Task: estimate the PBEsol+D3(BJ) result for an atomically thin sheet of In2SeS (space group P3m1, No. 156) (4 ML) (remark: doubtful).
Answer: E_vac − E_VBM 5.9 eV

Q: What does PBEsol give for the (010) surface of BaSrZn2O2S2 (space group Amm2) (3.9 Å film)?
A: The E_vac − E_VBM is 5.1 eV.

Task: estimate the optB86b-vdW result for an atomically thin sheet of InGaSSe (space group R3m, No. 160) (2 ML) (remark: doubtful).
Answer: E_vac − E_VBM 5.5 eV

Q: What does r²SCAN give for a (100) slab of t-HfO2 (slab thickness = 7.1 Å)?
A: The E_vac − E_VBM is 6.1 eV.

Q: What does PBE+D3(BJ) give for a (110) slab of tiemannite (HgSe) (slab thickness = 4.4 Å)?
A: The E_vac − E_VBM is 5.4 eV.
In the lab, HgSe (F-43m) shows an ionisation energy of 5.8 eV (photoelectric threshold).

Q: What does optB86b-vdW give for an atomically thin sheet of In5GaSe6 (remark: doubtful)?
A: The E_vac − E_VBM is 6.0 eV.

Task: estimate the PBE result for an atomically thin sheet of Pb3Bi5SbTe12.
Answer: E_vac − E_VBM 5.4 eV

Q: What does HSE06 give for the (11-20) surface of GaVC2 (space group P63mc) (8.2 Å film)?
A: The E_vac − E_VBM is 4.9 eV.

Q: What does r²SCAN give for a (11-20) slab of wurtzite MgTe (slab thickness = 13.8 Å)?
A: The E_vac − E_VBM is 6.2 eV.

Q: What does WC give for a sheet of SbI3?
A: The E_vac − E_VBM is 6.3 eV.

Q: What does PBEsol give for a (100) slab of In2TeS (space group Pmn21, No. 31) (slab thickness = 4.3 Å)?
A: The E_vac − E_VBM is 5.4 eV.

Task: estimate the r2SCAN+D3(BJ) result for an atomically thin sheet of GaSe (space group P-6m2, No. 187) (1 layer thick).
Answer: E_vac − E_VBM 6.1 eV
Measurements on GaSe (P-6m2) find an ionisation energy of 5.4 eV (ultraviolet photoemission in ultrahigh vacuum).

Task: estimate the PBE result for a (11-20) slab of Al2CTe (space group R3m, No. 160) (slab thickness = 10.8 Å).
Answer: E_vac − E_VBM 4.6 eV

Task: estimate the MS2 result for a (100) slab of K2HgO2 (space group I4/mmm, No. 139) (slab thickness = 7.8 Å).
Answer: E_vac − E_VBM 2.9 eV

Q: What does HSE06 give for the (11-20) surface of SrZn2As2 (space group P-3m1) (8.5 Å film)?
A: The E_vac − E_VBM is 4.3 eV.

Q: What does PBE+D3(BJ) give for a (11-20) slab of Hg4CdSeTe4 (space group R3m, No. 160) (slab thickness = 9.1 Å)?
A: The E_vac − E_VBM is 5.0 eV.